Calculated properties

| compound | space group | system | method | remark | computed band gap [eV] | expt. |
|---|---|---|---|---|---|---|
| Cd4SnS5 | I4/mmm | at 0.5 GPa | HSE06 | - | 0.00 | - |
| AgBS2 | C2/c | -3% biaxial strain in the (001) plane, other dimensions held | HSE06+D3 | - | 2.57 | - |
| AuSeH | #2 | - | LDA | - | 0.00 | - |
| SrIrZnGa | #160 | - | HSE06 | - | 0.00 | - |
| rhombohedral lanthanum ferrite | #167 | (0001) biaxial strain, ε = -1.2% | HSE06 | doubtful | 1.82 | - |
| TiMnRhGe | #216 | (001) biaxial strain, ε = +1.6% | LDA | - | 0.00 | - |
| ordered PbSe0.5Te0.5 | #166 | (0001) biaxial strain, ε = +1.5% | AK13 | - | 1.41 | unstrained PbSe0.5Te0.5 (alloy, Fm-3m): band gap = 0.3 eV (300 K, optical gap) |
| HgInPS | #160 | - | B3LYP | - | 0.98 | - |
| BaSrCdF6 | #44 | - | HSE06 | - | 6.82 | - |
| AgAl7 | Cmmm | - | r2SCAN | - | 0.00 | - |
| La2AsSe | P4/mmm | - | LDA | - | 0.00 | - |
| strontium peroxide | #63 | fixed CaO2 cell | LDA | - | 2.51 | - |
| ordered ZnGa1.5Al0.5O4 | #166 | (0001) biaxial strain, ε = -3% | HSE06 | - | 4.92 | - |
| ordered Hf0.5Ti0.5Nb4 | #65 | - | r²SCAN+SOC | - | 0.00 | - |
| Pd5In | #65 | - | r2SCAN | - | 0.00 | - |
| NaCaP | P4/nmm | - | PBEsol | - | 1.31 | - |